Simulation summary

Q: What does PBE give for AgLaO<sub>3</sub> [Pm-3m] (under 5 GPa)?
A: The volume is 13.5 Å3/atom.

Task: estimate the PBEsol result for Al<sub>5</sub>P<sub>3</sub>As<sub>2</sub> [Imm2].
Answer: volume 21.4 Å3/atom

Q: What does PBEsol give for MoW<sub>3</sub>Si<sub>8</sub> [C2/m] (biaxial ε<sub>∥</sub> = +1.5%, (010) plane)?
A: The volume is 13.7 Å3/atom.

Task: estimate the GFN1-xTB (tight binding) result for TaMo3S8 [P-6m2] (+4.5% biaxial strain in the (0001) plane) (remark: doubtful: it relaxed to a cell whose proportions differ from the given one's by over 8%).
Answer: volume 19.0 Å3/atom

Task: estimate the PBEsol result for HfSiC<sub>2</sub> [P3m1] (-2% strain applied along the [0001] axis).
Answer: volume 12.9 Å3/atom

Task: estimate the PBEsol result for TaRuBa<sub>2</sub>O<sub>6</sub> [P4/mmm] (biaxial ε<sub>∥</sub> = +1.2%, (001) plane).
Answer: volume 13.5 Å3/atom

Q: What does PBE give for chalcopyrite GaCuSe<sub>2</sub> (biaxial ε<sub>∥</sub> = -1.5%, (001) plane)?
A: The volume is 22.3 Å3/atom.
Measurements on unstrained GaCuSe2 (I-42d) find a volume of 21.76 Å³/atom (293 K, diffraction).

Task: estimate the PBE+D3 result for SiO<sub>2</sub> [Cc] (-1.5% strain applied along the [100] axis).
Answer: volume 13.8 Å3/atom
Experimentally, unstrained SiO2 (Cc) has a volume of 14.74 Å³/atom (diffraction).

Q: What does WC give for cubic Laves phase LuAl2 [Fd-3m]?
A: The volume is 18.8 Å3/atom.

Q: What does PBE+D3(BJ) give for Janus SnSSe [P3m1]?
A: The volume is 24.0 Å3/atom.

Task: estimate the GFN1-xTB (tight binding) result for Rh [Fm-3m].
Answer: volume 14.3 Å3/atom
Experimentally, it has a volume of 13.75 Å³/atom (diffraction).

Task: estimate the PBE+U result for Al<sub>6</sub>Ni<sub>3</sub>Eu [Pmmn].
Answer: volume 16.1 Å3/atom

Q: What does r²SCAN give for Ga<sub>2</sub>Sr [P6/mmm]?
A: The volume is 25.7 Å3/atom.

Q: What does PBE give for Al<sub>6</sub>CoRh<sub>3</sub>Ru<sub>2</sub> [Pmmm]?
A: The volume is 13.2 Å3/atom.

Q: What does MACE-MPA-0 (machine-learned potential) give for Li<sub>6</sub>S<sub>2</sub>HI [C2] (biaxial ε<sub>∥</sub> = +3%, (001) plane)?
A: The volume is 19.0 Å3/atom.

Q: What does PBE give for Ni<sub>4</sub>HfAs<sub>2</sub> [P4<sub>2</sub>/mnm]?
A: The volume is 13.3 Å3/atom.